Computed values

HSE run on Ta2SiTe4 (space group No. 14) finished: calculated min. direct gap = 0.67 eV, calculated band gap including spin-orbit coupling = 0.20 eV
HSE run on NaPbLaIr6B7N7Te12 (space group No. 143) finished: calculated min. direct gap = 0.39 eV
HSE run on RaSr2(O2)3 (space group No. 2) finished: calculated min. direct gap = 4.57 eV, calculated band gap including spin-orbit coupling = 4.56 eV
HSE06+D3 run on In4AsP3 (space group No. 215) finished: calculated min. direct gap = 1.32 eV, calculated band gap including spin-orbit coupling = 1.26 eV, ρ = 5.13 g/cc, E_hull (compound itself excluded from the hull) = 5 meV atom⁻¹
HSE run on SnPO4 (space group No. 12) finished: calculated min. direct gap = 4.93 eV, ρ = 4.35 g/cc
HSE run on Mn(SO4)(SeO3) (space group P-3) finished: calculated min. direct gap = 2.62 eV, calculated band gap including spin-orbit coupling = 2.57 eV
HSE run on TcB6O12 (space group No. 2) finished: calculated min. direct gap = 1.57 eV, calculated band gap including spin-orbit coupling = 1.55 eV
HSE run on tricarbon disulfide (space group No. 64) finished: calculated min. direct gap = 2.55 eV
HSE06+D3 run on Bi2O(SeO3)(SeO4) (space group No. 2) finished: calculated min. direct gap = 4.37 eV, calculated band gap including spin-orbit coupling = 3.65 eV, ρ = 6.76 g/cc, E_hull (compound itself excluded from the hull) = 34 meV atom⁻¹
HSE run on Mg3Al4O9 (space group P-1) finished: calculated min. direct gap = 6.67 eV, ρ = 3.61 g/cc, E_hull (compound itself excluded from the hull) = 28 meV atom⁻¹
HSE run on Na26InNb7O32 (space group No. 1) finished: calculated min. direct gap = 4.33 eV
HSE run on BiAsTe3 (space group No. 11) finished: calculated min. direct gap = 1.13 eV
HSE run on Sr2(SO4)2·H2O (space group No. 144) finished: calculated min. direct gap = 7.56 eV
r2SCAN+U+rVV10 run on CuSiO3 (space group P4/mbm) finished: calculated min. direct gap = 2.72 eV; vs lab value: CuSiO3 (dehydrated dioptase, R-3): band gap 3.52 eV (powder, 300 K, UV-VIS reflectance)
HSE run on Cs2YCuP2 (space group P-4m2) finished: calculated min. direct gap = 1.91 eV, calculated band gap including spin-orbit coupling = 1.89 eV
HSEsol run on Sr5O2(AsO4)2 (space group No. 4) finished: calculated min. direct gap = 4.27 eV, ρ = 4.58 g/cc, E_hull (compound itself excluded from the hull) = 72 meV atom⁻¹